Ba2PbMoO6 (I4/m) by HSE06 hybrid DFT -> average volume per atom 16 A^3/atom
A15 tantalum metal by DFT (PBEsol) -> average volume per atom 18 A^3/atom; vs observed: Ta (P-421m): volume 18.34 Å³/atom (diffraction)
Pd10AlGaAs2 (I4/mmm) by HSE06 hybrid DFT -> D(E) averaged from about 0.4 eV below to about 0.4 eV above EF 0.129 states/eV per atom, Voigt–Reuss–Hill shear modulus 69.04 GPa, Young's modulus (Voigt–Reuss–Hill average) 182.3 GPa, stiffness matrix element C11 280.8 GPa, stiffness matrix element C12 101.3 GPa, stiffness matrix element C13 127.2 GPa
C6H8I4Hg2N2 (P-1) by r2SCAN+D3(BJ) (remark: doubtful) -> directional harmonic mean hole mass ⟨1/mh*⟩⁻¹ 1.417 m_0
In2SnSTe2 (P3m1), on the lattice of In2GeSTe2 by r2SCAN+SOC -> D(E) averaged from about 0.2 eV below to about 0.2 eV above EF 0.425 states/eV per atom
cubic Ba2BiTaO6 (Fm-3m), at p = 2.5 GPa by MVS -> directional harmonic mean hole mass ⟨1/mh*⟩⁻¹ 0.350 m_0
MnCu14Al (P4/mmm) by r2SCAN meta-GGA -> net magnetization 0.3 μ_B/atom
cubic perovskite strontium ferrate(IV) (Pm-3m) by PET-OMat-S (machine-learned potential) -> average volume per atom 12 A^3/atom
Hf2ZrGeO8 (Pm) by DFT (PBEsol) -> Ge-site bond length averaged over the 5 nearest neighbours 1.868 Å
NiPd5Si3 (I-4m2) by DFT (PBEsol) -> D(E) averaged from about 0.2 eV below to about 0.2 eV above EF 0.464 states/eV per atom
Au2PSe (R-3m) by HSE06 hybrid DFT -> D(E) averaged from about 0.2 eV below to about 0.2 eV above EF 0.377 states/eV per atom, Fermi-surface average of vF 8.602 10⁵ m/s
Mg2Cd3AuCu2 (C222) by SevenNet-l3i5 (machine-learned potential) -> average volume per atom 18 A^3/atom
RuCo4 (I4/m) by BEEF-vdW (remark: doubtful: it includes the strain energy of another functional's geometry) -> heat of formation 0.2 eV/atom
C32H16O6 (P2_1/c), at p = 1 GPa by r2SCAN+D3(BJ) -> distance from carbon to the furthest atom in its first coordination sphere 1.472 Å
Pb3CdSeTe3 (Cm), +1% biaxial strain in the (001) plane by r2SCAN meta-GGA -> electron effective mass m* 0.20 m_0
Na2LiNiH6 (Fm-3m) by PET-OMat-S (machine-learned potential) -> lowest optical phonon frequency at Γ (imaginary shown as negative) 177.9 1/cm
WOs3 (Pmmn) by DFT (PBEsol) (remark: without LO-TO splitting) -> ω_max(Γ) 198 1/cm
Ga4SbAs3 (P63mc) by DFT (PBEsol) -> Voigt–Reuss–Hill shear modulus 37.94 GPa, Young's modulus (Voigt–Reuss–Hill average) 94.77 GPa, stiffness matrix element C11 118.7 GPa, stiffness matrix element C12 41.51 GPa, stiffness matrix element C13 26.86 GPa, stiffness matrix element C33 138.5 GPa
LiCo2IO6 (R3) by PET-OMat-S (machine-learned potential) -> lowest optical phonon frequency at Γ (imaginary shown as negative) 184.2 1/cm
BaSrAu2S2F2 (P4mm) by vdW-DF2 -> electron effective mass m* 0.31 m_0
Hf2GaC (R3m), at 4 GPa by SCAN+rVV10 -> average volume per atom 15 A^3/atom
NbRu4Al3 (P4/mmm) by HISS -> stiffness matrix element C33 471.0 GPa, stiffness matrix element C44 108.2 GPa, Voigt-Reuss-Hill Poisson ratio ν_VRH 0.272, vL (polycrystal) 7.000 km s⁻¹, polycrystalline transverse sound velocity 3.915 km s⁻¹, θD from elastic constants 543.5 K
Al2InGa5As7Sb (Pm), +0.5% [001] uniaxial strain by MACE-MPA-0 (machine-learned potential) -> strain-induced change in total energy 0.182 meV per atom, longitudinal stress in uniaxial tension (+) or compression (−) 0.465 GPa
CaMgCo2Si2 (P-3m1) by r2SCAN meta-GGA -> heat of formation -0.4 eV/atom
MgAg2ZrSe4 (I-4), using the MgAg2TiSe4 cell parameters by HSE12s -> stiffness matrix element C13 54.97 GPa, stiffness matrix element C33 62.39 GPa, stiffness matrix element C44 10.31 GPa, Voigt-Reuss-Hill Poisson ratio ν_VRH 0.433, vL (polycrystal) 3.691 km s⁻¹, polycrystalline transverse sound velocity 1.266 km s⁻¹
dreyerite (BVO), biaxially strained by +1.2% in the (001) plane by r2SCAN meta-GGA (remark: doubtful) -> electron effective mass m* 1.45 m_0
pyrite-type lead(IV) oxide (Pa-3), +2% [111] uniaxial strain by r2SCAN meta-GGA -> strain-induced change in total energy 2.858 meV per atom, longitudinal stress in uniaxial tension (+) or compression (−) 3.764 GPa
MgAl2Se2Te2 (C2) by HSE03 -> computed Eg (direct) 2.611 eV
Sn2GePb (P-6m2) by mBEEF (remark: doubtful: it includes the strain energy of another functional's geometry) -> heat of formation 0.1 eV/atom
CdSn2Se3 (I4/mmm) by MACE-MPA-0 (machine-learned potential) -> lowest optical phonon frequency at Γ (imaginary shown as negative) 22.43 1/cm
NpSeO5, 2D form by r2SCAN meta-GGA (remark: doubtful) -> average in-plane Young's modulus of the sheet 35.98 N/m
Nb8Au (I4/mmm), biaxially strained by -1% in the (001) plane by r2SCAN meta-GGA -> D(E) averaged from about 0.2 eV below to about 0.2 eV above EF 0.857 states/eV per atom, strain-induced change in total energy 2.987 meV per atom, average in-plane stress (tensile positive) -2.663 GPa